With diffusion Monte Carlo on cohesion (with LDA's fixed nodes), we obtain for Si2ON2 (space group Cmc21) a cohesive energy by diffusion Monte Carlo of 6.23 eV per atom.
With r²SCAN, we obtain for rhombohedral BaMoO3 (space group R-3m, #166) a shear modulus of 65 GPa and a Young's modulus of 170 GPa. As measured, BaMoO3 (cubic perovskite, Pm-3m) has a shear modulus of 94 GPa.
With r²SCAN, we obtain for orthorhombic indium suboxide (space group Ibam, #72) a net moment of 0.0 μB per atom.
With r2SCAN+U, we obtain for orthorhombic NiRuTaO6 (space group Pmmm, #47) a theoretical least direct gap of 0.40 eV.
With derived from r2SCAN and from the RPA on formation and cohesion (on r2SCAN's orbitals), we obtain for WC-type molybdenum mononitride a disagreement between the RPA's formation energy and the functional's of 0.11 eV per atom.
With r²SCAN, we obtain for monoclinic BaCo2NbN3 (space group Cc, #9) an energy of formation of -0.6 eV per atom.
With r²SCAN, we obtain for CaIr2O5 (space group P2/m) a volume of 11 Å³ per atom.
With r²SCAN, we obtain for trigonal YMn3O5 (space group P3m1, #156) a volume of 13 Å³ per atom.
With r2SCAN+rVV10, we obtain for LaMg2MnGaP4 (space group P3m1) a largest atomic moment of 3.85 μB, a magnetisation of 0.00 T, a size of the spin polarisation at Fermi level of 17 % and a lead of parallel spins over the best other order of -373 meV per magnetic atom.
With GGA-PBEsol, we obtain for monoclinic CaMnN2 (space group P21/c, #14) a volume of 13 Å³ per atom.
With r2SCAN+rVV10, we obtain for H6B8O15 (space group Aem2) a bulk modulus of 106 GPa.
Calculations on OsTe2 (space group Pnnm) with r²SCAN yield a volume of 23 Å³ per atom. Measurements on OsTe2 (Pa-3) find a volume of 21.81 Å³/atom (diffraction).
Calculations on monoclinic Ti4Mn5FeSi2 (space group P2/m, #10) with r²SCAN yield an energy of formation of -0.4 eV per atom.
Calculations on Cs2Ag4CdFe6F26 (space group Cm) with r²SCAN yield a largest atomic moment of 3.96 μB, a magnetisation of 0.00 T and a lead of parallel spins over the best other order of -76 meV per magnetic atom.
Calculations on triclinic InAlNbSe5 (space group P-1, #2) with r2SCAN+rVV10 yield a density of 5.36 g/cm³, an energy above competing phases of 113 meV/atom and a cohesive energy of 4.13 eV/atom.
Calculations on LaAgMgSe3 (space group Pnma) with r2SCAN+rVV10 yield a volume of 23 Å³ per atom.